{"compound": "TaNb4C5", "space_group": "Amm2, #38", "method": "r2SCAN", "remark": "doubtful: it includes the strain energy of another functional's geometry", "formation energy from the elements [eV per atom]": -0.27}
{"compound": "Pr2O3 (praseodymium sesquioxide)", "space_group": "P-3m1, #164", "method": "PBEsol", "volume per atom [Å³ per atom]": 14.5, "experimental value": "Pr2O3 (P321): volume = 15.40 Å³/atom (diffraction)"}
{"compound": "rhombohedral Bi2Se3", "space_group": "R-3m", "method": "GLLB-SC", "remark": "doubtful", "harmonic average of the effective mass of holes over crystal directions [m₀]": 0.170, "experimental value": "hole mass = 0.12 m_e"}
{"compound": "Pd3Cu3In2", "space_group": "Pmm2", "method": "r2SCAN", "N(E) within ~0.4 eV of E_F [states/eV per atom]": 0.316}
{"compound": "GeO2", "space_group": "I41/amd", "system": "(001) surface, 13.7 Å film", "method": "r2SCAN", "remark": "doubtful: it includes the strain energy of another functional's geometry", "γ_surf [J m⁻²]": 2.00}
{"compound": "MoWO4", "space_group": "Cmmm, #65", "method": "PBEsol", "formation energy from the elements [eV per atom]": -2.01}
{"compound": "WSTe", "space_group": "Cm, #8", "system": "2D slab, 2 layers", "method": "optB88-vdW", "remark": "doubtful", "electron affinity χ [eV]": 3.36}
{"compound": "Al5GaP2As4(0 1 0)", "space_group": "Cm, #8", "system": "12.0 Å film", "method": "HSE06@PBE", "theoretical direct band gap [eV]": 2.224}